Computed values

Calculations on ordered Sn$_{0.25}$Si$_{0.75}$O$_{2}$ (C2) (+3% uniaxial strain along [010]) with DFT (PBEsol) yield a cell volume per atom of 16 Å³ per atom.

With PET-OMat-S (machine-learned potential), we obtain for antiperovskite Sc$_{3}$AlN a VRH shear modulus G of 87.19 GPa, a modulus of elasticity (Hill average) of 205.9 GPa, an elastic modulus C$_{11}$ of 221.9 GPa, an elastic modulus C$_{12}$ of 50.13 GPa and an elastic modulus C$_{44}$ of 88.06 GPa. In the lab, it shows a Young's modulus of 249 GPa (cubic).

Calculations on Mg$_{3}$SeTe$_{2}$ (Imm2) with PET-MAD-S 1.6 (machine-learned potential) yield a formation energy per atom of -1.2 eV atom⁻¹.

With DFT (PBE), we obtain for Hf$_{5}$C$_{2}$N$_{3}$ (R-3m) (-4.5% biaxial strain in the (0001) plane) a strain perpendicular to the (0001) plane of 3.085 %.

With DFT (r2SCAN), we obtain for a 2D sheet of HfSe$_{2}$ an ionization potential of 5.8 eV.

With DFT (LDA), we obtain for NbP (Fm-3m) a theoretical VBM–CBM gap of 0.0 eV. Experiment gives NbP (non-centrosymmetric tetragonal, I41md) a band gap of 0 eV (metallic, no gap).

Calculations on MnFe$_{2}$Ni$_{9}$ (P-3m1) with RPBE (remark: doubtful: it includes the strain energy of another functional's geometry) yield a formation energy per atom of -0.1 eV atom⁻¹.

With DFT (PBEsol), we obtain for ordered AlP$_{0.6}$As$_{0.4}$ (I-4m2) (remark: doubtful: the differences between the cells may be largely numerical noise or rounding) a relative permittivity ε$_{r}$ (electronic contribution, averaged over directions) of 8.771.

Calculations on BaCdAs2O7 (P-1) (+3% biaxial strain in the (001) plane) with DFT (PBEsol) yield a d$_{max}$ from As to its first coordination shell of 1.791 Å and a strain perpendicular to the (001) plane of -2.378 %.

With DFT (PBEsol), we obtain for RuNbS4 (P-6m2) an average DOS within approximately ±0.2 eV of the Fermi level of 0.775 states/eV per atom.

With DFT (PBEsol), we obtain for Sr$_{2}$SnZrO$_{6}$ (Pmm2) (at 12 GPa) a d$_{max}$ from Sn to its first coordination shell of 2.017 Å and a volume change of -6.345 %.

Calculations on ordered Ge$_{0.75}$Si$_{0.25}$ (P-4m2) with DFT (r2SCAN) (remark: doubtful: it includes the strain energy of another functional's geometry) yield a formation energy per atom of 0.0 eV atom⁻¹.

With Stillinger-Weber (force field), we obtain for Hg2Zn2Se2TeS (P3m1) (remark: without LO-TO splitting) a top zone-centre optical mode of 403 1/cm.

Calculations on rhombohedral BaTiO$_{3}$ (+3% biaxial strain in the (0001) plane, other dimensions held) with PW91 yield a theoretical VBM–CBM gap of 2.7 eV. As measured, BaTiO3 (P4mm) has a band gap of 3.3 eV (n-type).

With PET-OMAD-S (machine-learned potential), we obtain for Ga$_{4}$NPAs$_{2}$ (I-4) a cell volume per atom of 19 Å³ per atom.

Calculations on Au$_{2}$ScGaO$_{4}$ (P-3m1) with DFT (PBE) yield an elastic modulus C$_{44}$ of 25.19 GPa, a ν$_{VRH}$ of 0.349, a polycrystalline longitudinal sound velocity of 4.776 km s⁻¹, a transverse sound velocity v$_{t}$ of the polycrystalline aggregate of 2.301 km s⁻¹ and an elastic Debye temperature θ$_{D}$ of 324.9 K.